DFT results

crystal  space group  system  theory  remark  result  experimental value
Ni2Co5Fe7  P2/m  +2% uniaxial deformation along [001]  EAM (force field)  -  average volume per atom 11.4 Å3/atom  -
In4NPAs2  Cm  (001)-plane biaxial strain: +2.4%, cell clamped out of plane  DFT (LDA)  -  theoretical energy band gap 0.00 eV  -
β-Ge3N4  P63/m  started as P63  DFT (LDA)  -  average volume per atom 12.3 Å3/atom  -
InB3N2P2  Amm2  -  DFT-PBEsol  -  DOS near E_F (about ±0.2 eV) 0.135 states/eV per atom  -
Al2Ga2InN5  R3m  biaxial ε_∥ = -1.6%, (11-20) plane  DFT-r2SCAN  -  conduction-band effective mass 0.22 m0  -
MoSeTe  -  sheet  DFT-PBEsol  without LO-TO splitting  highest phonon wavenumber at q = 0 (without LO–TO splitting) 321 cm^-1  -
ZnSn2CdO4  Imm2  -  DFT (LDA)  -  theoretical minimum direct band gap 1.322 eV  -
Al5Ir  R-3c  biaxial ε_∥ = -0.8%, (0001) plane  PET-OMat-S (machine-learned potential)  -  average volume per atom 15.1 Å3/atom  -
W2NbC2N  P3m1  biaxial ε_∥ = +2%, (0001) plane  DFT (LDA)  -  DOS near E_F (about ±0.2 eV) 0.243 states/eV per atom; total energy per atom referenced to zero strain 21.19 meV atom⁻¹; mean in-plane normal stress in the tension-positive convention 16.05 GPa  -
NbTaY2O8  P2  [010] axis strained by +3%, remaining dimensions unchanged  DFT-PBE  -  average nearest-neighbor distance 1.989 angstrom; minimum first-shell coordination distance d_min of Nb 1.868 angstrom; longest Nb bond length in the first coordination shell 2.005 angstrom  -
SnCd2GeO6  R3  -  DFT-PBEsol  -  theoretical energy band gap 0.88 eV  -
SnPb  R-3m  biaxial ε_∥ = +1.5%, (10-10) plane  DFT-PBEsol  -  DOS near E_F (about ±0.2 eV) 0.521 states/eV per atom; average v_F 13.18 10⁵ m/s; mean in-plane normal stress in the tension-positive convention 0.246 GPa  -
hcp Al  P63/mmc  relaxed from hcp  revPBE+D3(BJ)  -  average volume per atom 15.2 Å3/atom  Al (Fm-3m): volume 16.41 Å³/atom (diffraction)
Ti3HfO8  C2/m  +1.5% uniaxial deformation along [001]  DFT-PBE  -  theoretical minimum direct band gap 1.983 eV  -
Ga2NAs  P-4m2  +2.25% shear strain between [100] and [001]  DFT-PBEsol  -  average nearest-neighbor distance 2.129 angstrom; minimum first-shell coordination distance d_min of As 2.357 angstrom; longest As bond length in the first coordination shell 2.379 angstrom  -
TlMn2V  Fm-3m  -  DFT-PBEsol  doubtful  magnetic moment per atom 1.02 μB/atom  -
Ba2SrTi3O9  Cmmm  at 10 GPa  DFT-r2SCAN  -  average volume per atom 11.9 Å3/atom  -
AlBNAs  P3m1  -  rev-vdW-DF2  -  average volume per atom 14.0 Å3/atom  -
SnGeO4  Cmmm  +2.25% shear deformation between [010] and [001]  GLLB-SC  -  theoretical energy band gap 2.42 eV  -
TaNbC2  P4/mmm  -  DFT-r2SCAN  -  average volume per atom 11.2 Å3/atom  -
Al2PAs  Pm  +0.8% uniaxial deformation along [010]  DFT-PBE  -  minimum optical phonon frequency ω_min at the Γ point (imaginary modes negative) 73.05 cm^-1; mean high-frequency relative permittivity 8.814; long-wavelength refractive index n_∞ averaged over polarisation directions 2.969  -
MoNbTe4  P-6m2  -  DFT-PBEsol  -  DOS near E_F (about ±0.2 eV) 0.569 states/eV per atom  -
Pd4AuAgSn4  Pm  -  DFT-PBE  -  DOS near E_F (about ±0.2 eV) 0.347 states/eV per atom  -
Cd2SeTe  R3m  -  DFT-PBE  -  theoretical energy band gap 0.17 eV  -
Ni8PtCoFe2  Amm2  -2.4% uniaxial deformation along [001]  DFT-PBEsol  -  theoretical energy band gap 0.00 eV  -
In4GaSb5  Imm2  -  PET-OMAD-S (machine-learned potential)  without LO-TO splitting  highest phonon wavenumber at q = 0 (without LO–TO splitting) 197 cm^-1  -
VHf4N5  R-3m  constrained to the Ti4VN5 lattice  TPSS  -  DOS near E_F (about ±0.2 eV) 0.322 states/eV per atom  -
TiSnBa2O6  P4/mmm  biaxial ε_∥ = +0.5%, (110) plane  rigid-ion Morse (force field)  -  average volume per atom 13.5 Å3/atom  -
Ti2PbBaO6  Amm2  -  DFT-r2SCAN  doubtful: it includes the strain energy of another functional's geometry  enthalpy of formation -2.99 eV per atom  -
Pt2Si  I4/mmm  +0.8% biaxial strain in the (110) plane  WC  -  DOS near E_F (about ±0.2 eV) 0.253 states/eV per atom; average v_F 10.53 10⁵ m/s  -
zinc blende InN  -  biaxial ε_∥ = -1.5%, (001) plane  DFT (LDA)  -  average volume per atom 15.1 Å3/atom  unstrained InN (P63mc): volume 15.39 Å³/atom (diffraction)
Au3Ag2Cu2Al2  P3m1  -  DFT-PBEsol  -  cell parameter a 4.383 angstrom; lattice parameter c 8.218 angstrom; crystal density 12.00 g cm⁻³; average nearest-neighbor distance 2.628 angstrom; minimum first-shell coordination distance d_min of Cu 2.537 angstrom; longest Cu bond length in the first coordination shell 3.177 angstrom  -